MgLa2Rh3Ga4 in P-4m2 by r2SCAN -> average volume per atom 19.5 A^3/atom
Ni9HfTi8 in P31m by MACE-MPA-0 (machine-learned potential) -> average volume per atom 13.9 A^3/atom
Zn8Se4TeS3 in R3m by SevenNet-0+D3(BJ) (machine-learned potential) -> average volume per atom 22.1 A^3/atom
Mg4Pt4Zn3In in P-43m by SevenNet-l3i5 (machine-learned potential) -> average volume per atom 19.7 A^3/atom
MgY3N in R-3c by r2SCAN+D3(BJ) -> average volume per atom 22.8 A^3/atom
Co4Ni2Al9 in R3 by PET-OMat-S (machine-learned potential) -> average volume per atom 13.7 A^3/atom
Al2SSe2 in Cm by LAK -> average volume per atom 24.9 A^3/atom
Au4In2SnSb in Pmm2 by BLYP -> average volume per atom 25.0 A^3/atom
Au3Cu in Pm-3m by SevenNet-0 (machine-learned potential) -> average volume per atom 16.6 A^3/atom [experimental value: volume = 15.76 Å³/atom (diffraction)]
BaSrCuGe in R3m by r2SCAN -> average volume per atom 35.6 A^3/atom
Sc4ZrTi6Mn5P8 in Cmm2 by PBEsol -> average volume per atom 14.3 A^3/atom
CaCdV2O7 in C2 by MACE-MPA-0 (machine-learned potential) -> average volume per atom 15.2 A^3/atom